When CdO24Pb7Ti8 (Pm-3m) is calculated with HSE, the mean atomic volume is 12.0 Å³ per atom.
We ran r²SCAN on weberite-type Ho3O7Ta and found that its crystallographic density Dx is 9.09 g/cm3 and its decomposition energy (negative if stable) is -6 meV/atom.
When the (31-1) surface of Zr2Ti2N3 (C2/m) is calculated with learned potential, on a structure that it relaxed and DFT didn't, the hydrogen adsorption energy predicted by a machine-learning interatomic potential on a structure optimised by the potential rather than by DFT is -0.90 eV, the oxygen adsorption energy predicted by a machine-learning interatomic potential on a structure optimised by the potential rather than by DFT is -2.55 eV and the MLIP-predicted adsorption energy difference (H minus O) at the MLIP-optimized geometry without DFT reoptimization is 1.64 eV.
We ran an optimally tuned hybrid with spin-orbit coupling on cubic barium tin oxide (Pm-3m) and found that its computed electronic band gap is 3.27 eV. In experiments on BaSnO3 (Pm-3m), the band gap is 2.95 eV (cubic perovskite, single crystal, optical transmission).
We ran r²SCAN on the (10-10) Co3Fe2Si surface (P-3m1) and found that its workfunction is 4.65 eV.
When Al2BiS4 (P4/nnc) is calculated with derived from HSE06, and from the study of self-trapping (r²SCAN+rVV10, with the carrier's self-interaction removed), with any spin-orbit correction, the computed conduction band minimum relative to the small hole polaron level, with any spin-orbit correction to Eg is 1.42 eV.
We ran r²SCAN+rVV10 on CdS3Zn2 (Cc) and found that its E_f is -0.90 eV/atom.
When BaCuDyTe3 (Cmcm) is calculated with HSE (remark: 4f levels left out), the computed electronic band gap is 1.13 eV.
When ordered Zr0.75Ti0.25C (Cmmm) is calculated with r²SCAN, the net magnetic moment μ is 0.00 Bohr magnetons per atom.
When a Sb dopant on a Te site in ordered Cd0.8Zn0.2Te (R3m) is calculated with the study of a defect (r²SCAN+rVV10, against HSE06's band edges, with one trapped carrier's self-interaction removed), the E_f(defect) at EF = (EV + EC)/2 for the most favorable chemical potentials is 0.62 eV.
When the (001) Ge3La2Rh4Sr surface (P-4m2) is calculated with r²SCAN, the surface energy per unit area is 0.41 J/m².
When GeTe4Zn2 (I-42m) is calculated with r²SCAN, the net magnetic moment μ is 0.00 Bohr magnetons per atom.
When AsLaO3 (P2_1/m) is calculated with r²SCAN, the hole self-trapping energy is 0.41 eV.
We ran r²SCAN on the (112) GaHfRh2 surface (I4/mmm) and found that its surface energy per unit area is 1.77 J/m².
We ran r²SCAN on GaNiV (P6_3/mmc) and found that its crystallographic density Dx is 7.75 g/cm3, its decomposition energy (negative if stable) is -12 meV/atom, its cohesive energy (E_coh) is 4.40 eV/atom and its D(EF) is 0.57 per eV per atom.
We ran r²SCAN on As4Ba3Pt2Zn2 (P-3m1) and found that its E_f is -0.98 eV/atom.